| Formula | Space group | System | Method | Remark | Result | experiment |
|---|---|---|---|---|---|---|
| Ga4RuLi | #123 | Ag-on-Li substitution (AgLi), sublattice concentration 1/4 | PBE | - | density of electronic states g(E) within roughly 0.4 eV on either side of the Fermi level 0.375 states/eV per atom | - |
| Co | #225 | (111) surface plane, film 8.0 angstroms in thickness | revPBE | - | density of electronic states g(E) within roughly 0.2 eV on either side of the Fermi level 0.740 states/eV per atom; spin polarization P close to the Fermi level -61.44 %; max. atomic spin moment ms 1.692 μ_B | - |
| CuAu-ordered AlInAs2 | P-4m2 | - | PBEsol | - | calculated width of the largest electronic gap close to EF 0.616 eV; calculated highest occupied to lowest unoccupied eigenvalue gap 0.616 eV | - |
| HfZrS4 | C2/m | sheet, 2 layers | HSE06@PBE | - | calculated E_gap 2.10 eV | - |
| NiPdGeSi | #6 | - | PBE | - | density of electronic states g(E) within roughly 0.4 eV on either side of the Fermi level 0.291 states/eV per atom | - |
| 1T-TaSe2 | #164 | - | PBE+D3(BJ) | - | volume per atom 21.0 Å³/atom | TaSe2 (P63/mmc): volume = 21.67 Å³/atom (diffraction) |
| HfSTe | #156 | two-dimensional crystal, 1L | rev-vdW-DF2 | - | cleavage energy 0.36 J/m² | - |
| Si3CGe2 | #119 | - | PBEsol | - | volume per atom 17.1 Å³/atom | - |
| ordered Mg0.8Cd0.2O | #71 | (010) surface plane, film 4.4 angstroms in thickness | PBE | - | EA 2.99 eV | - |
| trigonal Te | - | Sb at a substitutional site (SbTe), sublattice concentration 1/27 | PBE | doubtful | energy of substitution 0.07 eV | - |
| Na4TlCl4Br | R-3m | (11-20) surface, 8.1 Å film | PBEsol | - | surface energy 0.27 J/m² | - |
| ordered Mg0.5Zn0.5O | #187 | (11-20) surface plane, film 7.0 angstroms in thickness | HSE06@PBE | - | EA 3.36 eV | - |
| rocksalt LuS | #225 | (001) surface plane, film 15.9 angstroms in thickness | PBEsol | - | density of electronic states g(E) within roughly 0.2 eV on either side of the Fermi level 0.343 states/eV per atom | - |
| SnSi2CGe2 | Imm2 | (100) surface, 7.5 Å film | PET-MAD-S 1.6 (machine-learned potential) | - | surface energy 1.25 J/m² | - |
| IrNi3Si4 | #6 | neutral antisite Ir on the Ni sublattice (IrNi) (site 2 of 3), 32-atom simulation cell | r²SCAN | - | density of electronic states g(E) within roughly 0.4 eV on either side of the Fermi level 0.257 states/eV per atom | - |
| LuYSi2O7 | #5 | - | MACE-MPA-0 (machine-learned potential) | - | polycrystalline transverse sound velocity 3.571 km s⁻¹; Debye temperature (elastic) 504.5 K | - |
| monoclinic ZrO2 | P21/c | (001) surface, 7.8 Å film | HSE06@PBE | - | calculated E_gap 5.82 eV | bulk ZrO2 (P21/c): band gap = 5.5 eV |
| rhombohedral SbI3 | #148 | - | PET-MAD-S 1.6+D3(BJ) (machine-learned potential) | - | volume per atom 40.8 Å³/atom | volume = 42.20 Å³/atom (diffraction) |
| YLaTe6 | #38 | - | PBE+D3(BJ) | - | volume per atom 29.9 Å³/atom | - |
| BiVC2 | P3m1 | sheet, 1 layer | LDA | doubtful | E_vac − EF 4.44 eV | - |
| MoWNb2S8 | #25 | Ta-on-Mo substitution (TaMo), sublattice concentration 1/4 | r²SCAN+rVV10 | doubtful | density of electronic states g(E) within roughly 0.4 eV on either side of the Fermi level 0.430 states/eV per atom | - |
| ordered Hg0.5Zn0.5S | #156 | (11-20) surface plane, film 7.9 angstroms in thickness | PBEsol+D3(BJ) | - | ionization energy 5.93 eV | - |
| Ti2TaNbRu4 | P4/mmm | neutral Ru-on-Ta antisite, 32-atom cell, from the pure elements | r²SCAN | doubtful: it includes the strain energy of another functional's geometry | formation enthalpy 0.98 eV | - |
| ScN | #139 | -1% biaxial strain in the (001) plane | PBEsol | - | lattice constant a 3.126 angstrom; c 4.499 angstrom | - |